Simulation summary

r2SCAN+rVV10 run on ordered Hf0.25Zr0.75Se2 (No. 164) (remark: doubtful: it includes the strain energy of another functional's geometry) finished: E_form = -1.56 eV atom⁻¹
vdW-DF-cx run on dihafnium sulfide (No. 194), (10-10) surface, t_film = 11.7 Å (remark: doubtful: it includes the strain energy of another functional's geometry) finished: surface energy γ = 2.51 J/m^2
vdW-DF-C09 run on Au2In3Sn (R-3m), (10-11) surface, 12.0 Å film (remark: doubtful: it includes the strain energy of another functional's geometry) finished: surface energy γ = 0.89 J/m^2
DFT (PBEsol) run on Heusler LiPd2Ge (Fm-3m), neutral Li vacancy, 32-atom cell finished: electronic DOS in a window of about ±0.4 eV centered on the Fermi energy = 0.479 states/eV per atom
DFT (PBE) run on GaAlNAs (R3m) finished: electronic DOS in a window of about ±0.2 eV centered on the Fermi energy = 0.148 states/eV per atom, mean Fermi speed = 4.146 10⁵ m/s
MACE-MPA-0 (machine-learned potential) run on HfNb2O8Zr (No. 121) finished: frequency of the highest optical mode at Γ in the computed cell = 675.0 cm^-1, ΔE_mix vs. P-4m2 ZrNbO4 and P-4m2 HfNbO4 = 0.984 meV/atom
DFT (PBEsol) run on BrNaO3 (No. 198), (001) surface, t_film = 13.3 Å finished: valence band maximum below the vacuum level = 6.83 eV
PET-MAD-S 1.6 (machine-learned potential) run on matlockite-type BaClF finished: VRH shear modulus G = 19.81 GPa, Young's modulus (Voigt–Reuss–Hill average) = 51.81 GPa, elastic stiffness coefficient c11 = 76.56 GPa, elastic stiffness coefficient c12 = 23.13 GPa, elastic stiffness coefficient c13 = 36.32 GPa, elastic stiffness coefficient c33 = 59.48 GPa; vs experiment: C11 = 71.9 GPa (sound velocities), C12 = 28.2 GPa (sound velocities), C13 = 31.9 GPa (sound velocities), C33 = 65.6 GPa (sound velocities)
DFT (PBEsol) run on CoFePt (No. 44), (100) surface, t_film = 6.6 Å finished: electronic DOS in a window of about ±0.2 eV centered on the Fermi energy = 1.066 states/eV per atom, spin polarization P close to the Fermi level = -54.79 %, maximum local spin moment = 2.983 μ_B
DFT (PBE) run on Ga2NP (No. 156), (11-20) surface, t_film = 7.0 Å finished: electron affinity (EA) = 4.16 eV
r2SCAN meta-GGA run on PtPd2Ni3Si3 (Amm2), (010) surface, 10.6 Å film finished: work function Φ = 4.77 eV
SevenNet-0 (machine-learned potential) run on Al3As2P3SbTl3 (No. 157), neutral vacant Tl site (Va_Tl) (next to 3 P and 1 Sb), 36-atom supercell, referenced to the pure elements finished: formation energy E_f = 1.83 eV